With r2SCAN+U+rVV10 shifted to the HSE06 gap, we obtain for ScCrO2Br2 (Pmm2) a photon energy hν at the 1 per micron onset of direct absorption of 3.19 eV, a calculated E_onset − E_g of 0.24 eV, a photon energy hν at the 10 per micron onset of direct absorption of 4.25 eV, a 589 nm absorption coefficient due to k-conserving transitions of 0.00 per μm and an ideal solar cell efficiency for a 0.5 μm thick absorber with direct absorption only of 2.6 %.
With r²SCAN, we obtain for YTaPt2Sn2 (Pmn21) a number of electrons in occupied 4d states per Y atom of 2.2, an occupied Y 4d band center relative to the valence band maximum of -2.42 eV, a number of electrons in occupied 5d states per Ta atom of 3.8, an occupied Ta 5d band center relative to the valence band maximum of -2.64 eV, a number of electrons in occupied 5d states per Pt atom of 8.9 and an occupied Pt 5d band center relative to the valence band maximum of -4.07 eV.
Calculations on HfNb2N (P4/nmm) with r²SCAN yield a shear modulus of elasticity of 61.5 GPa, an elastic modulus (E) of 168 GPa, a Poisson's ratio σ of 0.36, a volumetric mass density of 10.4 g/cm³, an inverse volume compressibility of 205 GPa and a universal anisotropy of 0.31.
Calculations on Y6Rh2Ga (Immm) with r²SCAN yield a C_abs/V of a small sphere in water (400–700 nm) of 18 μm²/μm³ and a C_abs/V of a small sphere in water (700–1350 nm) of 5.1 μm²/μm³.
With r²SCAN, we obtain for monoclinic PaSr2Tl3O6 (C2/m, no. 12) an energy separation between the two highest valence bands of 0.08 eV.
Calculations on tetragonal Mg2LaSb2 (I4/mmm, no. 139) with r2SCAN+rVV10 yield a Fermi-level DOS including spin-orbit effects of 0.33 per eV per atom.
With r²SCAN, we obtain for Y3In5 (Cmmm) an average partial charge on yttrium by Bader partitioning of 1.41 e and an average partial charge on indium by Bader partitioning of -0.85 e.
With r2SCAN+U, we obtain for triclinic FeAsO4 (P-1, no. 2) a cell volume per atom of 13.7 Å³/atom. Experiment gives FeAsO4 (P21/c) a volume of 12.36 Å³/atom (diffraction).
With r²SCAN, we obtain for hexagonal Zn2Hf (P6_3/mmc, no. 194) a bare Drude plasma energy of 3.04 eV, a minimum principal-axis bare plasma energy ħω_p,min of 2.18 eV, an energy of the lowest plasmon mode of 14.26 eV, a plasmonic FOM (−Re ε/Im ε) at 633 nm of 0.07, a solar energy absorption of an opaque layer of 46 % and a T_lum (film thickness 10 nm) of 33 %.
With r2SCAN+U+rVV10, we obtain for monoclinic CrAgCsCl6 (C2, no. 5) a cell volume per atom of 30.6 Å³/atom.
Calculations on tetragonal Ba5Si2Sb (I4/mcm, no. 140) with r²SCAN yield a shear modulus of elasticity of 17.6 GPa, an elastic modulus (E) of 43.6 GPa, a Poisson's ratio σ of 0.24, a volumetric mass density of 4.60 g/cm³, an inverse volume compressibility of 27.9 GPa and a universal anisotropy of 0.19.
With r²SCAN, we obtain for BaSb2B4O12 (C2/c) a bulk modulus B of 86 GPa.